First-principles data

cobalt gallium germanide (CoGaGe) in P4/nmm, (100) surface, 3.9 Å film by DFT-LDA (remark: doubtful) -> largest local spin magnetic moment μ_spin 0.000 Bohr magnetons
double perovskite Ca2CrSbO6 by hybrid DFT (HSE06) -> largest local spin magnetic moment μ_spin 2.606 Bohr magnetons [experiment: ordered moment = 2.6 μB (for Cr, low-temperature neutron powder diffraction)]
copper(II) sulfate in Pnma by r2SCAN+D3(BJ)-ATM (remark: not the ground state) -> largest local spin magnetic moment μ_spin 0.744 Bohr magnetons [experiment: ordered moment = 1 μB (for Cu, roughly, by neutron diffraction)]
calcium plutonium oxide (CaPuO4) in R-3m by DFT (PBEsol) -> largest local spin magnetic moment μ_spin 1.966 Bohr magnetons
Sc-Co compound ScCo in Pm-3m by DFT-LDA -> largest local spin magnetic moment μ_spin 0.000 Bohr magnetons
NaTl2CrCl6 in P-3m1, (10-10) surface, 17.9 Å film by DFT (PBEsol) -> largest local spin magnetic moment μ_spin 2.720 Bohr magnetons
calcium ruthenium oxide (Ca2Ru2O7) in Imma by DFT (r2SCAN) -> largest local spin magnetic moment μ_spin 1.752 Bohr magnetons
manganese chromium gallium sulfide (Mn2Cr3GaS8) in R-3m by WC -> largest local spin magnetic moment μ_spin 4.371 Bohr magnetons
titanium manganese oxide (TiMnO4) in Cccm by r2SCAN+rVV10 -> largest local spin magnetic moment μ_spin 2.604 Bohr magnetons
tetragonal tungsten(VI) oxide in P4/ncc, Sc dopant on a W site, 1 in 8 by DFT (r2SCAN) -> largest local spin magnetic moment μ_spin 1.228 Bohr magnetons
CoO in P63mc, (10-10) surface, 9.3 Å film by HISS (remark: not the ground state) -> largest local spin magnetic moment μ_spin 2.826 Bohr magnetons
orthorhombic copper germanate, P dopant on an O site (3-fold site), 1 in 24 by HSE06+D3(BJ) (remark: not the ground state) -> largest local spin magnetic moment μ_spin 0.760 Bohr magnetons
Ba3FeO4 in R-3c by DFT (r2SCAN) -> largest local spin magnetic moment μ_spin 3.213 Bohr magnetons
Nd2CN2O2 in P-3m1 by DFT (r2SCAN) -> largest local spin magnetic moment μ_spin 2.897 Bohr magnetons
KFeMo2O8 in P-3m1 by hybrid DFT (HSE06) -> largest local spin magnetic moment μ_spin 4.218 Bohr magnetons
(100) trirutile-type nickel tantalate surface, 4.7 Å film by HLE16 -> largest local spin magnetic moment μ_spin 1.503 Bohr magnetons